We ran DFT-r2SCAN on TaCo4Ga3 in I4/mmm and found that its mean atomic volume is 12.3 Å³/atom.
We ran DFT-r2SCAN on monoclinic LaTaN₃ in P2₁/c, monoclinic and found that its mean atomic volume is 13.7 Å³/atom.
When Zr4MnCu in P4/mcc is calculated with DFT-r2SCAN, the mean atomic volume is 19.5 Å³/atom.
When BaUSi2O8 in Cmcm is calculated with DFT-r2SCAN, the mean atomic volume is 14.9 Å³/atom.
When rhombohedral La₂SnSe in R3̄m, rhombohedral is calculated with r2SCAN+rVV10, the mean atomic volume is 32.0 Å³/atom.
When tetragonal Zr₂MoIn in P4/mmm, tetragonal is calculated with DFT-r2SCAN, the mean atomic volume is 20.4 Å³/atom.
When orthorhombic RbY(SeO₃)₂ in Pnma, orthorhombic is calculated with DFT-r2SCAN, the mean atomic volume is 17.6 Å³/atom. In the lab, it shows a volume of 17.33 Å³/atom (298 K, diffraction).
When monoclinic BaAs₂P in C2/m, monoclinic is calculated with DFT-r2SCAN, the mean atomic volume is 27.2 Å³/atom.
We ran DFT-r2SCAN on orthorhombic Y₃SbO₇ in Cmcm, orthorhombic and found that its mean atomic volume is 13.2 Å³/atom.
When δ′-SrSiO₃ in P2₁/c, monoclinic is calculated with DFT-r2SCAN, the mean atomic volume is 13.7 Å³/atom. When SrSiO3 (C2/c) is measured, the volume is 14.87 Å³/atom (293 K, diffraction).
When cubic Ba₂Ir₃O₉ in I23, cubic is calculated with DFT-r2SCAN, the mean atomic volume is 15.1 Å³/atom.
We ran DFT-r2SCAN on tetragonal Pt₂Si in I4/mmm, tetragonal and found that its mean atomic volume is 15.4 Å³/atom. In experiments on it, the volume is 15.49 Å³/atom (diffraction).
When monoclinic Sc₄SiTe₃ in P2/c, monoclinic is calculated with r2SCAN+rVV10, the mean atomic volume is 24.1 Å³/atom.
When hexagonal Sc₅Ge₃ in P6₃/mcm, hexagonal is calculated with DFT-r2SCAN, the mean atomic volume is 20.1 Å³/atom.
We ran DFT-r2SCAN on orthorhombic KOCN in Ima2, orthorhombic and found that its mean atomic volume is 15.9 Å³/atom.
When ScZrN2 in P4/mmm is calculated with DFT-r2SCAN, the mean atomic volume is 11.7 Å³/atom.
When hexagonal Ti₄GeN₃ in P6₃/mmc, hexagonal is calculated with DFT-r2SCAN, the mean atomic volume is 11.1 Å³/atom.
We ran DFT-r2SCAN on hexagonal Hf₉W₄B in P6₃/mmc, hexagonal and found that its mean atomic volume is 19.3 Å³/atom.
When tetragonal CaLa₅Se₈ in I4̄, tetragonal is calculated with DFT-r2SCAN, the mean atomic volume is 26.8 Å³/atom.
When tetragonal ScTiAs in P4/nmm, tetragonal is calculated with DFT-r2SCAN, the mean atomic volume is 17.9 Å³/atom.
When BaCu2O2 in I41/amd is calculated with DFT-r2SCAN, the mean atomic volume is 16.5 Å³/atom. Experimentally, it has a volume of 16.48 Å³/atom (diffraction).
We ran DFT-r2SCAN on tetragonal CaCu₆Ge₂ in P4/mmm, tetragonal and found that its mean atomic volume is 14.7 Å³/atom.
We ran r2SCAN+rVV10 on chalcopyrite ZnSiAs₂ and found that its mean atomic volume is 21.2 Å³/atom.
When Ti4CN3 in R-3m is calculated with DFT-r2SCAN, the mean atomic volume is 9.6 Å³/atom.